DFT results

| crystal | space group | method | volume [Å³ per atom] | measured |
|---|---|---|---|---|
| monoclinic Ra₅AmO₆ | C2/m | DFT-r2SCAN | 22 | - |
| rhombohedral ScTi₆Sn₄ | R-3m | DFT-r2SCAN | 20 | - |
| CdFe2I8 | C2/m | r2SCAN+U+rVV10 | 39 | - |
| KPb4O8 | Cm | DFT-r2SCAN | 16 | - |
| orthorhombic Y₂Cu₃Al | Fmmm | DFT-r2SCAN | 19 | - |
| orthorhombic Ta₆Mo₅Au | Immm | DFT-r2SCAN | 17 | - |
| CsNi2S3 | P-3m1 | DFT-r2SCAN | 23 | - |
| ScZr4Zn | C2/c | DFT-r2SCAN | 22 | - |
| orthorhombic Cs₂BrClF₈ | Immm | DFT-r2SCAN | 19 | - |
| orthorhombic Nb₃V₂Ru | Cmmm | DFT-r2SCAN | 16 | - |
| cubic CuCr₄S₈ | F-43m | DFT-r2SCAN | 18 | - |
| Cu4MnS5 | I-4 | DFT-r2SCAN | 18 | - |
| La5BiAs4 | I4/mmm | r2SCAN+rVV10 | 31 | - |
| hexagonal Mg₄Cu₃ | P6/mmm | DFT-r2SCAN | 16 | - |
| triclinic RbFeBr₃ | P-1 | r2SCAN+U+rVV10 | 32 | - |
| BaSn2F11 | Cmmm | DFT-r2SCAN | 19 | - |
| hexagonal Dy₅Si₃B | P6₃/mcm | DFT-r2SCAN | 22 | - |
| orthorhombic Ti₂Ir₅Pt | Pbam | DFT-r2SCAN | 14 | - |
| orthorhombic La₅PtTe₂ | Pbam | r2SCAN+rVV10 | 31 | - |
| CaCd(OH)2Cl2 | P3m1 | r2SCAN+rVV10 | 15 | - |
| KCaCuCl4 | P21/m | r2SCAN+rVV10 | 24 | - |
| tetragonal CsCl₂F | P4/mmm | r2SCAN+rVV10 | 29 | - |
| monoclinic MnCo₄Zn | C2/m | DFT-r2SCAN | 12 | - |
| Heusler Co₂MnGa | - | DFT-r2SCAN | 11 | - |
| Th4Fe13Sn5 | P4/mbm | DFT-r2SCAN | 19 | - |
| tetragonal Ti₃TaNi₂ | P4/mmm | DFT-r2SCAN | 15 | - |
| hexagonal CsMnH₃ | P6₃/mmc | DFT-r2SCAN | 18 | - |
| tetragonal Fe₃CuAl₄ | P4/mmm | DFT-r2SCAN | 12 | - |
| orthorhombic CsLiY₂O₄ | Cmcm | DFT-r2SCAN | 15 | - |
| C9H5N | P-1 | r2SCAN+rVV10 | 11 | volume = 11.28 Å³/atom (120 K, diffraction) |
| hexagonal SrLuSi₄N₇ | P6₃mc | DFT-r2SCAN | 12 | - |
| monoclinic BaVS₃ | Cc | DFT-r2SCAN | 24 | BaVS3 (P63/mmc): volume = 21.97 Å³/atom (diffraction) |